Computed values

[PBE0@PBE] Sn3S4Se2 (C2/m): calculated lowest direct band-gap energy E_dir = 2.444 eV
[HSE06@PBE] α-LiGaO2: calculated lowest direct band-gap energy E_dir = 6.373 eV [observed: LiGaO2 (orthorhombic, Pna21): band gap 5.6 eV]
[HSE06@PBE] cubic GaAs, (110) surface plane, 6.1 Å film: calculated lowest direct band-gap energy E_dir = 1.547 eV [observed: bulk GaAs (F-43m): band gap 1.4 eV (300 K)]
[HSE06@PBE] SnBeS2 (Cm), two-dimensional crystal, 4 layers: calculated lowest direct band-gap energy E_dir = 2.868 eV
[rev-vdW-DF2] CdCl2 (R-3m), two-dimensional crystal, 3 layers: calculated lowest direct band-gap energy E_dir = 3.522 eV [observed: bulk CdCl2 (R-3m): band gap 6.4 eV (single crystal, near-normal-incidence reflectance)]
[PBE+D3(BJ)] zinc-blende CdTe (F-43m): calculated lowest direct band-gap energy E_dir = 0.778 eV [observed: band gap 1.49 eV (300 K)]
[HSE06] rhombohedral MoS2, two-dimensional crystal, 2 layers (remark: doubtful: the step to a band edge, which was taken from another method's bands, may not hold here): calculated lowest direct band-gap energy E_dir = 2.326 eV
[RPBE] ferroelectric LiTaO3 (R3c), (11-20) surface plane, 10.3 Å film: calculated lowest direct band-gap energy E_dir = 3.430 eV [observed: bulk LiTaO3 (R3c): smallest direct gap 4.9 eV (298 K)]
[LDA] Sb2SeTe2 (R-3m) (remark: doubtful: the gap is so narrow that the bands may be crossed or inverted): calculated lowest direct band-gap energy E_dir = 0.130 eV [observed: Sb2SeTe2 (alloy, R-3m): band gap 0.42 eV (98 K, FTIR)]
[PBE0@PBE] hexagonal GeO2, (0001) surface plane, 5.7 Å film: calculated lowest direct band-gap energy E_dir = 4.685 eV [observed: bulk GeO2 (hexagonal, quartz type, P3121): band gap 6.6 eV]
[HSE06] In3GaTe2Se2 (Cm): calculated lowest direct band-gap energy E_dir = 0.842 eV
[HSE03] In3AlGaN2As3 (Cm), (010) surface plane, 3.9 Å film: calculated lowest direct band-gap energy E_dir = 2.579 eV
[HSE06@PBE] Al2O3 (R3m), (11-20) surface, 9.1 Å film: calculated lowest direct band-gap energy E_dir = 5.108 eV [observed: bulk Al2O3 (hR10, R-3c): band gap 8.7 eV (ceramic, >99% purity)]
[HSE06@PBE] ZrNBr (Pmmn), sheet, 2 layers: calculated lowest direct band-gap energy E_dir = 3.135 eV
[HSE03] NbVO5 (Cm), (010) surface plane, 5.5 Å film: calculated lowest direct band-gap energy E_dir = 3.150 eV
[PBEsol] fluorite-type BaCl2, (111) surface plane, 4.3 Å film: calculated lowest direct band-gap energy E_dir = 5.323 eV